formula & symmetry & system & measured & method & remark & volume per atom [A^3/atom] \\
\hline
LiO & P42/mnm & - & LiO (P63/mmc): volume 8.47 Å³/atom (diffraction) & hybrid DFT (HSE06) & - & 9.7 \\
Hf$_{2}$Ge & I4/mcm & -0.5% [110] uniaxial strain & - & DFT (r2SCAN) & - & 19.1 \\
SrRhAs & P63/mmc & - & - & PET-OMat-S (machine-learned potential) & - & 23.8 \\
Zr$_{2}$VW & R$\bar{3}$m & - & - & SevenNet-l3i5 (machine-learned potential) & - & 19.2 \\
K$_{3}$ClI$_{2}$ & P$\bar{3}$m1 & - & - & MACE-MPA-0 (machine-learned potential) & - & 41.1 \\
HfAuCu$_{4}$ & F$\bar{4}$3m & - & - & WC & - & 13.3 \\
cubic CsCdCl3 & Pm-3m & - & volume 28.12 Å³/atom (diffraction) & BEEF-vdW & - & 31.2 \\
Cd4ZnHgSe6 & P1 & - & - & DFT (r2SCAN) & - & 27.8 \\
BaAgCuSi & R3m & - & - & DFT-PBEsol & - & 22.5 \\
KSrBiBr$_{6}$ & P312 & - & - & DFT (r2SCAN) & - & 39.5 \\
RbCN & Pmmn & - & - & PET-MAD-S 1.6+D3(BJ) (machine-learned potential) & - & 25.7 \\
rutile ruthenium(IV) oxide & - & - & volume 10.46 Å³/atom (diffraction) & AM05 & - & 10.3 \\
In$_{2}$Ga$_{3}$N$_{3}$As$_{2}$ & R3m & - & - & MACE-MPA-0 (machine-learned potential) & - & 17.8 \\
YScAl2N4 & P4/mmm & - & - & PET-OMat-S (machine-learned potential) & - & 11.2 \\
V2Cu3Pd3 & C222 & - & - & HSE03 & not the ground state; doubtful & 14.1 \\
alpha-magnesium metal & - & -2.4% [11$\bar{2}$0] uniaxial strain & unstrained Mg (P63/mmc): volume 23.24 Å³/atom (diffraction) & EAM (force field) & - & 22.4 \\
Sr$_{2}$LaFeRu$_{2}$O$_{9}$ & P$\bar{3}$m1 & - & - & DFT (r2SCAN) & - & 12.2 \\
HfPt$_{2}$ & I4/mmm & - & - & DFT (r2SCAN) & - & 17.2 \\
TiMoPtAl$_{5}$ & Pmm2 & - & - & DFT-PBEsol & - & 15.0 \\
B2 ScRh & - & - & volume 16.45 Å³/atom (diffraction) & PET-OMAD-S (machine-learned potential) & - & 16.1 \\
CaWF$_{6}$ & Fm$\bar{3}$m & - & - & DFT (LDA) & - & 17.5 \\
CaMg$_{2}$Bi$_{2}$ & P$\bar{3}$m1 & -1.5% biaxial strain parallel to (0001) & unstrained CaMg2Bi2 (P-3m1): volume 29.57 Å³/atom (173 K, diffraction) & DFT (LDA) & - & 28.0 \\
Ca2MgN2 & C2/m & - & - & r²SCAN+D3(BJ)-ATM & - & 17.1 \\
Ta$_{2}$CrIr & P4/mmm & pressure: 4 GPa & - & DFT (LDA) & - & 14.6 \\